Compound; Space group; Case; Theory; Result; observed
MgCd4O5; I-4; -; PBEsol0+SOC; lowest Γ-point phonon frequency excluding acoustic modes (imaginary reported as negative) 86.02 cm-1; -
orthorhombic LaCuHfS₄; Imma; -; PET-OMAD-S (machine-learned potential); lowest Γ-point phonon frequency excluding acoustic modes (imaginary reported as negative) -33.43 cm-1; -
orthorhombic Sn₃Si₆C; Imm2; (001) plane strained biaxially by +3%, remaining dimensions unchanged; PET-OMat-S (machine-learned potential); lowest Γ-point phonon frequency excluding acoustic modes (imaginary reported as negative) -131.1 cm-1; -
rhombohedral boron nitride (BN); R3m; -; r2SCAN meta-GGA; "lowest Γ-point phonon frequency excluding acoustic modes (imaginary reported as negative) 294.9 cm-1; ⟨ε∞⟩ 4.470; direction-averaged n(0) 2.114; linear birefringence (e-ray index minus o-ray index) 0.018"; "BN (F-43m): electronic permittivity = 4.46; BN (hexagonal layered (hBN), P63/mmc): size of the birefringence = 0.9 (single crystal, at 250 nm, optically negative, imaging spectroscopic ellipsometry); BN (phase not stated): refractive index = 2.0727 (at 1.22364e+06 nm, at 245 GHz)"
cubic cadmium oxide (CdO); Fm3̄m; (001) plane strained biaxially by +2.4%, remaining dimensions unchanged; HISS; lowest Γ-point phonon frequency excluding acoustic modes (imaginary reported as negative) 191.3 cm-1; -
orthorhombic RhPt₂Zn; Cmmm; (001)-plane biaxial strain: -3%; r2SCAN meta-GGA; lowest Γ-point phonon frequency excluding acoustic modes (imaginary reported as negative) 73.23 cm-1; -
GaTaO4; F-43m; on the lattice of GaVO4; DFT (PBEsol); "lowest Γ-point phonon frequency excluding acoustic modes (imaginary reported as negative) -211.3 cm-1; ⟨ε∞⟩ 2.337; direction-averaged n(0) 1.529; linear birefringence (e-ray index minus o-ray index) 0.000"; -
infinite-layer SrCuO₂; P4/mmm; -; DFT-LDA; lowest Γ-point phonon frequency excluding acoustic modes (imaginary reported as negative) 154.9 cm-1; -
2H-tungsten diselenide; -; -3% strain applied along the [0001] axis; rev-vdW-DF2; "lowest Γ-point phonon frequency excluding acoustic modes (imaginary reported as negative) 27.64 cm-1; directionally averaged lattice thermal conductivity κL at 300 K 34.74 W m⁻¹ K⁻¹; κL (⊥ c, 300 K) 49.71 W m⁻¹ K⁻¹; lattice thermal conductivity in the c direction at 300 K 4.812 W m⁻¹ K⁻¹; orientation-averaged phonon thermal conductivity at 300 K for isotopically pure material 37.48 W m⁻¹ K⁻¹"; unstrained WSe2 (P63/mmc): thermal conductivity = 2.2 W/(m K) (along c, 295 K, time-domain thermoreflectance), thermal conductivity = 40 W/(m K) (in the basal plane, 295 K, time-domain thermoreflectance), thermal conductivity = 2 W/(m K) (along c, bulk)
monoclinic ordered In₀.₅Al₀.₅S; Cm; -; rVV10; lowest Γ-point phonon frequency excluding acoustic modes (imaginary reported as negative) 29.98 cm-1; -
hexagonal Ca₃NP; P6₃/mmc; -; DFT (PBEsol); lowest Γ-point phonon frequency excluding acoustic modes (imaginary reported as negative) -35.29 cm-1; -
cubic perovskite BaMoO3; Pm-3m; +3.6% biaxial strain in the (001) plane; DFT (PBEsol); lowest Γ-point phonon frequency excluding acoustic modes (imaginary reported as negative) 119.5 cm-1; -
tetragonal Ni₂InAuSn₂; P4̄m2; constrained to the Cu₂InAuSn₂ lattice; HSE06 hybrid DFT; lowest Γ-point phonon frequency excluding acoustic modes (imaginary reported as negative) 55.91 cm-1; -
lonsdaleite silicon; -; +1% strain applied along the [0001] axis; modified Tersoff (force field); lowest Γ-point phonon frequency excluding acoustic modes (imaginary reported as negative) 186.8 cm-1; -
trigonal AlSiCN; P3m1; (0001)-plane biaxial strain: -1.2%; DFT (PBEsol); "lowest Γ-point phonon frequency excluding acoustic modes (imaginary reported as negative) 239.7 cm-1; ⟨ε∞⟩ 5.809; direction-averaged n(0) 2.410; linear birefringence (e-ray index minus o-ray index) 0.019"; -
tetragonal Rh₂AgIn; P4/mmm; -; HSE06 hybrid DFT; lowest Γ-point phonon frequency excluding acoustic modes (imaginary reported as negative) 137.4 cm-1; -